Computed values

At the sX-LDA level, CeNF (space group R-3m, #166) shows a calculated E_g^dir of 2.292 eV.
According to ωB97X, Cu3AgZn2Si2Te8 (space group C2, #5) (-0.5% biaxial strain in the (010) plane) has a calculated E_g^dir of 5.182 eV and a median photon energy of the optical transitions of 9.104 eV.
At the r2SCAN0 level, Ga4AlBAs6 (space group P3m1) (+2% biaxial strain in the (11-20) plane) shows a calculated E_g^dir of 1.382 eV.
According to HLE16, SiO2 (space group I4/m, #87) (on the lattice of GeO2) has a calculated E_g^dir of 4.396 eV. Experimentally, unstrained SiO2 (P42/mnm) has an optical gap of 8.75 eV (single crystal, 290 K, optical absorption threshold).
At the HSE06 level, Sn3PbTe4 (space group Pm-3m, #221) (at 1.5 GPa) (remark: doubtful: the gap is so narrow that the bands may be crossed or inverted) shows a calculated E_g^dir of 0.029 eV.
At the GW (G0W0 from r2SCAN) level, Ca2CdPBi (space group Cmc2_1, #36) (-2.25% uniaxial strain along [100], other dimensions held) shows a calculated E_g^dir of 0.939 eV.
According to r2SCAN+D3(BJ), C6H17SbN2O5 (space group P-1, #2) (on the lattice of C6H17AsN2O5) has a calculated E_g^dir of 3.138 eV.
According to r2SCAN0, Sn3Br2I4 (space group P-3m1) has a calculated E_g^dir of 3.121 eV.
According to HSE06, Ge2STe (space group Pmc21) has a calculated E_g^dir of 1.181 eV.
At the r2SCAN+D4 level, PF3 (space group Ama2, #40) (+1.5% biaxial strain in the (100) plane) shows a calculated E_g^dir of 6.414 eV.
At the evGW@r2SCAN level, Pb2SrCaSe4 (space group P2/m, #10) shows a calculated E_g^dir of 2.364 eV.
At the PBEsol level, BaAl2S4 (space group I422) shows a calculated E_g^dir of 3.816 eV. Experimentally, BaAl2S4 (cubic, Pa-3) has a band gap of 4.1 eV.